First-principles data

FeNaF$_3$ (space group Cmcm, no. 63), under biaxial strain of +1.5% in the (010) plane by PBE → cell volume per atom 12.5 Å³/atom [observed: unstrained FeNaF3 (Cmcm): volume = 11.95 Å³/atom (300 K, diffraction)]
ZrWHf2N4 (space group P-3m1) by PET-OMat-S (machine-learned potential) → isotropic shear modulus μ (Hill approximation) 125.1 GPa, VRH Young's modulus 322.4 GPa, elastic stiffness coefficient c$_{11}$ 392.1 GPa, elastic stiffness coefficient c$_{12}$ 131.3 GPa, elastic stiffness coefficient c$_{13}$ 195.6 GPa, elastic stiffness coefficient c$_{33}$ 490.7 GPa
FePd$_2$AgO$_4$ (space group C2/m, no. 12), under biaxial strain of -3% in the (001) plane by CHGNet 0.3.0 (machine-learned potential) → strain-induced change in total energy 9.920 meV per atom, average in-plane stress (σ$_{xx}$ + σ$_{yy}$)/2 (tensile > 0) -3.640 GPa
Ga$_3$In$_3$As$_5$Sb (space group Cm, no. 8), ε_[010] = +2.25%, uniaxial by PBE → calculated bandgap energy 0.00 eV